## Hf2AgAs4 in P-4m2
PET-MAD-S 1.6 (machine-learned potential) results
remark: without LO-TO splitting
highest zone-center phonon frequency: 243 cm⁻¹

## C2H4N2Se2 in No. 14
TASK results
calculated smallest direct gap: 2.477 eV

## CoMo15 in No. 221
GGA-PBEsol results
net magnetic moment: 0.09 μB per atom

## COTe in No. 160
optB88-vdW results
calculated smallest direct gap: 2.801 eV

## LiNaPb2Cl6 in R3, R3 order with 38% unlike pairs
r2SCAN meta-GGA results
formation energy: -1.62 eV per atom

## D022 Pt3V in No. 139, -1% uniaxial strain along [001]
MEAM (force field) results
volume: 14.4 Å³ per atom
experiment: unstrained Pt3V (I4/mmm): volume 14.58 Å³/atom (diffraction)

## titanite-type CaSi2O5 in C2/c
SevenNet-l3i5 (machine-learned potential) results
formation energy: -2.84 eV per atom
experiment: CaSi2O5 (P-1): formation enthalpy -2483 kJ/mol (by high-temperature oxide melt calorimetry)

## SSe7TaW3 in No. 156
r2SCAN+D3(BJ) results
lattice constant a: 3.320 Å
lattice constant c: 25.85 Å
density: 8.864 g/cm³
mean distance to the nearest neighbour: 2.525 Å

## AlAs7Ga2In5P in No. 6, -1.5% biaxial strain in the (100) plane
PET-MAD-S 1.6 (machine-learned potential) results
volume: 25.4 Å³ per atom

## BCU in No. 63, +2.4% biaxial strain in the (001) plane, other dimensions held
GGA-PBEsol results
remark: without LO-TO splitting
highest zone-center phonon frequency: 912 cm⁻¹

## CaFe2Si2 in No. 139, -2% uniaxial strain along [001]
GGA-PBEsol results
density of states within about 0.2 eV of the Fermi level: 0.905 states/eV per atom
spin polarisation near the Fermi level: -32.43 %
largest spin moment on one atom: 0.549 μB
magnetocrystalline anisotropy (positive for an easy axis): -0.001 meV/atom
magnetocrystalline anisotropy per volume (positive for an easy axis): -0.015 MJ/m³
orbital moment of the most magnetic element: 0.015 μB

## CoPt3 in Pm-3m, +0.5% uniaxial strain along [001]
LDA (VWN) results
calculated band gap: 0.00 eV

## Ag2Ga2La3NiSn in No. 8
GGA-PBEsol results
volume: 22.3 Å³ per atom

## Mg3Se2Sn3Te4 in No. 12, +3% uniaxial strain along [001]
SOGGA11 results
energy relative to the unstrained cell: 3.461 meV/atom
uniaxial stress, positive in tension: 1.424 GPa

## GeIr in No. 186
DFT-LDA results
formation energy: 0.32 eV per atom
experiment: GeIr (Pnma): formation enthalpy -66.2 kJ/mol (by direct synthesis calorimetry)

## BaCd4GeSi2 in No. 123
SevenNet-0 (machine-learned potential) results
lowest optical phonon at the zone centre (negative if imaginary): 43.37 cm⁻¹

## BMn in No. 141
AM05 results
calculated band gap: 0.00 eV
experiment: BMn (Pnma): band gap 0 eV (a metal, no gap)

## Bi4Cd3Cu4Pb in No. 215
PET-OMAD-S (machine-learned potential) results
bulk modulus: 64 GPa

## wurtzite-derived Mg2N3P, -1.2% biaxial strain in the (100) plane
SCAN results
hole mass (harmonic mean over directions): 1.143 m_e

## orthorhombic-I ZrO2 in Pbca, +1.6% biaxial strain in the (001) plane, other dimensions held
r2SCAN meta-GGA results
calculated band gap: 4.09 eV
experiment: unstrained ZrO2 (phase not stated): band gap 5.8 eV (indirect)

## Mg2SrTe3 in No. 164
HSE12s results
calculated band gap: 1.72 eV

## AlB2N3 in Cmc21
HSEsol results
calculated band gap: 6.16 eV

## Eu2Pt in No. 225
GGA-PBEsol results
net magnetic moment: 4.66 μB per atom

## Br2CdI4InRb in No. 5, -0.75% biaxial strain in the (001) plane
HSE06 hybrid DFT results
lattice constant a: 7.268 Å
lattice constant b: 13.08 Å
lattice constant c: 8.172 Å
density: 4.202 g/cm³
mean distance to the nearest neighbour: 2.895 Å
shortest distance from I to its first shell of neighbours: 2.911 Å

## Hf3Pb2 in No. 127
MS-B86bl results
volume: 22.9 Å³ per atom

## Bi2O6SrTi in No. 146, at 3 GPa
MACE-MPA-0 (machine-learned potential) results
volume: 14.9 Å³ per atom

## HfSTe7Zr3 in No. 156, at 1.5 GPa
r2SCAN+rVV10 results
density of states within about 0.4 eV of the Fermi level: 0.274 states/eV per atom

## Cd3PbS4 in No. 6, +0.75% biaxial strain in the (001) plane
TM results
remark: doubtful: it relaxed to a cell whose proportions differ from the given one's by over 8%
mean electron effective mass: 0.36 electron masses

## CsNa2TaSe3O in Cm, at 3 GPa
LAK results
calculated smallest direct gap: 3.268 eV

## Ag4AlHg5 in No. 123
MACE-MPA-0 (machine-learned potential) results
volume: 20.4 Å³ per atom

## RePtS3Se in P3m1
r2SCAN+rVV10+SOC results
density of states within about 0.2 eV of the Fermi level: 0.345 states/eV per atom
largest spin moment on one atom: 0.902 μB
largest orbital moment on one atom, in size: 0.218 μB

## Ge2O6PbSr in No. 225, -0.75% uniaxial strain along [111]
SCAN0 results
calculated band gap: 2.40 eV